Computed values

crystal	space group	case	method	remark	result	measured
Ge2 S3 Te1	C2, No. 5	-0.5% uniaxial strain along [010]	TASK	-	m_h* (harmonic average over directions) 1.443 m0	-
O1 Te4 Zn5	I4̄, No. 82	-	DFT-HSE06	-	mass density 5.794 g cm⁻³; avg. NN distance r_NN 2.330 angstrom; a-axis lattice constant 9.182 angstrom; c-axis lattice parameter 5.802 angstrom; O-site bond length averaged over the 4 nearest neighbours 2.037 angstrom	-
Ga2AlN2P	P3m1	at 5 GPa	M06-SX	-	electronic density of states near the Fermi level (within about 0.2 eV) 0.031 states/eV per atom	-
C₂₈H₂₀F₄N₆	P2₁/m, No. 11	at 3 GPa	HISS	-	calculated E_g (direct) 0.256 eV	C28H20F4N6 (P21/m) at ambient pressure: optical gap = 0.81 eV (optical charge-transfer band)
HfTiVTe6	P3m1	+1.6% biaxial strain in the (0001) plane	PBEsol+DMFT	-	max. long-lived d moment (PM state) 1.616 μB; largest instantaneous d-electron local moment 2.325 μB; quasiparticle mass renormalization 2.395	-
Pb4 S5 Sn1	R3̄m, No. 166	-	r²SCAN+rVV10	doubtful: it includes the strain energy of another functional's geometry	formation energy from the elements -0.7 eV atom⁻¹	-
orthorhombic LaTaO₄	-	+3% uniaxial strain along [100], other dimensions held	DFT-HSE06	-	calculated E_gap 4.7 eV	-
Ti2V3Rh	R-3m	-	SevenNet-0 (machine-learned potential)	without LO-TO splitting	highest Γ-point phonon frequency 258 cm^-1	-
Ir2 Pd3 Ru1 Si3	Amm2, No. 38	-	DFT-HSE06	-	electronic density of states near the Fermi level (within about 0.4 eV) 0.426 states/eV per atom	-
Li3 Nb1 O4	I4̄2m, No. 121	-	DFT-r2SCAN	-	mass density 3.260 g cm⁻³; avg. NN distance r_NN 1.900 angstrom; a-axis lattice constant 4.509 angstrom; c-axis lattice parameter 8.907 angstrom; Li-site bond length averaged over the 4 nearest neighbours 1.976 angstrom	-
C₆H₈P₂O₄S	P2₁/m, No. 11	-	rev-vdW-DF2	-	m_e* 2.73 m0	-
Ge2 Ni4 Si2 Zr3	Immm, No. 71	+3% biaxial strain in the (010) plane, other dimensions held	DFT-r2SCAN	-	avg. NN distance r_NN 2.509 angstrom; shortest center-to-vertex distance in the Si coordination polyhedron 2.379 angstrom; d_max from Si to its first coordination shell 2.406 angstrom	-